BeHgZn2S3Se (Cm) | PBEsol | average volume per atom 20.0 Å^3/atom
orthorhombic CO₂ (Pbcn, #60), P = 3 GPa | LDA | average volume per atom 10.8 Å^3/atom; vs lab value: CO2 (Pa-3) at ambient pressure: volume 14.82 Å³/atom (150 K, diffraction)
tetragonal Co₂Pt₃Ni₂ (I4mm, #107), +2.4% strain applied along the [110] axis | PBEsol | average volume per atom 12.7 Å^3/atom
tetragonal Ni₃Ag₃Sn₂ (P4mm, #99), -2.4% equibiaxial strain in (001) | PBEsol | average volume per atom 15.1 Å^3/atom
monoclinic KNaPuCl₆ (Cm, #8), +2% equibiaxial strain in (001) | PBEsol | average volume per atom 29.5 Å^3/atom
MnPtFe4 (Cmmm) | PET-OMat-S (machine-learned potential) | average volume per atom 12.9 Å^3/atom
orthorhombic Ga₂AlN₂P (Imm2, #44) | r2SCAN+D4 | average volume per atom 13.6 Å^3/atom
trigonal RaAs₂O₆ (P-31m, #162), +2.4% strain applied along the [1-100] axis | PBEsol | average volume per atom 14.2 Å^3/atom
tetragonal UPd₂Si₂ (I4/mmm, #139) | LDA | average volume per atom 16.1 Å^3/atom; vs lab value: volume 17.67 Å³/atom (diffraction)
NiSe (Cmcm) | r2SCAN | average volume per atom 15.2 Å^3/atom; vs lab value: NiSe (P63/mmc): volume 15.51 Å³/atom (diffraction)
tetragonal Fe₂TeS₆ (P4₂/mnm, #136), P = 15 GPa | PBEsol | average volume per atom 15.8 Å^3/atom
rhombohedral Cd₅SSeTe₃ (R3m, #160) | r2SCAN | average volume per atom 31.9 Å^3/atom